First-principles data

Task: estimate the PET-OMat-S (machine-learned potential) result for Sc2Se3 (space group Pnma) (-2% biaxial strain in the (100) plane).
Answer: volume 20.9 Å³/atom

Task: estimate the PBEsol result for ZrTiO4 (space group I-4m2).
Answer: volume 12.7 Å³/atom

Q: What does revPBE give for BiGaN2 (space group #166)?
A: The volume is 13.9 Å³/atom.

Q: What does PBEsol give for CsYHgSe3 (space group #63) (-1% (001) biaxial strain)?
A: The volume is 30.0 Å³/atom.
When unstrained CsYHgSe3 (Cmcm) is measured, the volume is 30.65 Å³/atom (153 K, diffraction).

Task: estimate the PBEsol result for RbKSe3 (space group #36).
Answer: volume 30.7 Å³/atom

Task: estimate the PBE+U result for Na3V2NiO6 (space group #2).
Answer: volume 10.8 Å³/atom

Task: estimate the rev-vdW-DF2 result for Ga2AsBr (space group #160) (+0.5% (0001) biaxial strain).
Answer: volume 28.4 Å³/atom

Q: What does r2SCAN give for RuPd (space group #166)?
A: The volume is 14.2 Å³/atom.

Q: What does r2SCAN give for RuCo3NiSi10 (space group #8) (-2% [010] uniaxial strain)?
A: The volume is 13.0 Å³/atom.

Task: estimate the PBE result for Li2NbOsO6 (space group #146) (-0.8% (0001) biaxial strain).
Answer: volume 10.5 Å³/atom

Q: What does PBE+D3(BJ) give for ordered Sn0.75Ge0.25S2 (space group #10)?
A: The volume is 21.8 Å³/atom.

Task: estimate the PET-OMat-S (machine-learned potential) result for ordered Al0.5Ga0.5As (space group #8) (Cm chemical order, 50% hetero-pairs).
Answer: volume 23.7 Å³/atom

Task: estimate the SevenNet-0 (machine-learned potential) result for ordered W0.75Mo0.25O3 (space group #123) (+2.4% (110) biaxial strain).
Answer: volume 14.8 Å³/atom

Task: estimate the PBE+D3(BJ) result for CdHgCl2Br2 (space group #11) (+1.6% [010] uniaxial strain).
Answer: volume 27.9 Å³/atom

Q: What does PBE give for lithium scandium tetrafluoride (LiScF4) (space group #166) (at 1.5 gigapascals)?
A: The volume is 11.2 Å³/atom.

Task: estimate the PBE result for L12 PdAu3 (space group Pm-3m).
Answer: volume 17.2 Å³/atom

Q: What does PBEsol give for LiPdGa2 (space group Pm-3m)?
A: The volume is 14.5 Å³/atom.
Measurements on LiPdGa2 (Fm-3m) find a volume of 13.87 Å³/atom (diffraction).

Task: estimate the PBE+SOC result for Cs2CdHgF6 (space group #225).
Answer: volume 19.4 Å³/atom

Task: estimate the r2SCAN result for grattarolaite (Fe3PO7) (space group R3m) (remark: not the ground state).
Answer: volume 11.8 Å³/atom
Experiment gives it a volume of 11.54 Å³/atom (diffraction).

Q: What does PBE give for Pb2ZrTiO6 (space group Pmm2) (+2% biaxial strain in the (010) plane)?
A: The volume is 14.7 Å³/atom.

Task: estimate the r2SCAN result for wurtzite cadmium selenide.
Answer: volume 29.0 Å³/atom
Measurements on it find a volume of 28.05 Å³/atom (diffraction).

Task: estimate the PBEsol result for Al (space group Fm-3m).
Answer: volume 16.2 Å³/atom
Experimentally, it has a volume of 16.41 Å³/atom (diffraction).

Task: estimate the PET-OMat-S (machine-learned potential) result for chalcopyrite zinc tin arsenide.
Answer: volume 26.3 Å³/atom
As measured, ZnSnAs2 (I-42d) has a volume of 25.04 Å³/atom (diffraction).

Task: estimate the PBE result for Al8P2As3Sb3 (space group #156) (-1.2% [0001] uniaxial strain).
Answer: volume 25.0 Å³/atom

Task: estimate the r2SCAN result for WMoGe2Si2 (space group #8) (+2.4% (010) biaxial strain).
Answer: volume 14.7 Å³/atom

Q: What does PBE give for Fe2CoPd2Ni (space group Amm2) (+1.5% uniaxial strain along [010])?
A: The volume is 12.9 Å³/atom.

Q: What does PET-MAD-S 1.6 (machine-learned potential) give for In3AlP2As2 (space group R3m)?
A: The volume is 25.7 Å³/atom.

Q: What does PBE give for GeSi3O8 (space group C2)?
A: The volume is 15.3 Å³/atom.

Q: What does LDA give for Zr3N4 (space group I-43d)?
A: The volume is 15.2 Å³/atom.

Q: What does LDA give for ordered SnS0.5Se1.5 (space group #156) (remark: doubtful: it relaxed to a cell whose proportions differ from the given one's by over 8%)?
A: The volume is 23.6 Å³/atom.

Task: estimate the PBE+D3(BJ) result for Hf2SnS6 (space group #164).
Answer: volume 21.9 Å³/atom

Task: estimate the MACE-MPA-0 (machine-learned potential) result for Hf2HF (space group #115) (at 6 gigapascals).
Answer: volume 13.7 Å³/atom